We ran DFT (PBEsol) on AgPS (space group Pnma) (+2.4% biaxial strain in the (001) plane) and found that its mean atomic volume is 20.5 Å^3/atom.
We ran hybrid DFT (HSE06) on ordered Al0.6Ga0.4As (space group Imm2) and found that its mean atomic volume is 22.9 Å^3/atom.
When Y2SSe2 (space group C2/m) is calculated with DFT (LDA), the mean atomic volume is 25.6 Å^3/atom.
We ran PET-OMat-S (machine-learned potential) on BeCdZn2Se4 (space group Pmm2) and found that its mean atomic volume is 23.3 Å^3/atom.
We ran hybrid DFT (HSE06) on Zn2PdNi (space group P4/mmm) and found that its mean atomic volume is 13.1 Å^3/atom.
When In2GaSb3 (space group Imm2) is calculated with DFT (LDA), the mean atomic volume is 31.6 Å^3/atom.
We ran GFN1-xTB (tight binding) on BAs (space group Fm-3m) and found that its mean atomic volume is 11.5 Å^3/atom. When BAs (F-43m) is measured, the volume is 13.63 Å³/atom (diffraction).
We ran vdW-DF2 on α-quartz silica (space group P3221) and found that its mean atomic volume is 13.1 Å^3/atom. Experiment gives it a volume of 12.54 Å³/atom (diffraction).
We ran optPBE-vdW on ordered Sn0.5Ge0.5 (space group P-6m2) (-1% uniaxial strain along [0001]) and found that its mean atomic volume is 30.1 Å^3/atom.
We ran DFT (PBEsol) on Cs2Cd2SPo2 (space group C2/m) and found that its mean atomic volume is 38.0 Å^3/atom.
When AgCdICl2 (space group Cm) is calculated with DFT (r2SCAN), the mean atomic volume is 30.0 Å^3/atom.
We ran SG4 on Sc2Cu3Zn (space group P-3m1) and found that its mean atomic volume is 15.2 Å^3/atom.
When AgMn2GaSe4 (space group I-42m) is calculated with DFT (r2SCAN) (remark: not the ground state), the mean atomic volume is 25.2 Å^3/atom.
We ran SevenNet-l3i5 (machine-learned potential) on ZrCo4Cu (space group F-43m) and found that its mean atomic volume is 12.8 Å^3/atom.
We ran MS-PBEl on CrCoPd2 (space group P4/mmm) and found that its mean atomic volume is 13.9 Å^3/atom.
We ran DFT (PBEsol) on MgZnTe2 (space group Pmn21) and found that its mean atomic volume is 30.5 Å^3/atom.
We ran DFT (r2SCAN) on Co2ZrGe2 (space group I4/mmm) (-1.6% biaxial strain in the (110) plane) and found that its mean atomic volume is 14.1 Å^3/atom.
We ran DFT (LDA) on CrPt2Pd (space group P4/mmm) and found that its mean atomic volume is 13.9 Å^3/atom.
When FrCdCl3 (space group Pm-3m) is calculated with DFT (PBEsol), the mean atomic volume is 28.6 Å^3/atom.
When B2CS (space group I-42d) is calculated with PET-OMat-S (machine-learned potential), the mean atomic volume is 8.9 Å^3/atom.
When SrLaO4 (space group Cm) is calculated with SOGGA, the mean atomic volume is 15.7 Å^3/atom.
We ran r2SCAN+D3(BJ) on ScPd2AgGa2 (space group P-3m1) and found that its mean atomic volume is 16.0 Å^3/atom.
When NbMoSSe3 (space group P3m1) is calculated with r2SCAN+rVV10, the mean atomic volume is 20.7 Å^3/atom.
We ran hybrid DFT (HSE06) on Zr3Ti3MnCo2Pd3 (space group Cmm2) and found that its mean atomic volume is 15.5 Å^3/atom.